Computed values

Formula & Symmetry & Method & Average volume per atom [A^3/atom] & observed \\
\hline
HfAsTe & Immm, no. 71 & r²SCAN & 22.5 & - \\
CuO & P4/mbm & r2SCAN+U & 10.2 & CuO (C2/c): volume = 10.11 Å³/atom (diffraction) \\
Mo$_{5}$TaHgY$_{9}$O$_{32}$ & P2, no. 3 & GGA-PBEsol & 12.4 & - \\
Mg$_{2}$PbO$_{4}$ & Imma, no. 74 & r²SCAN & 12.3 & - \\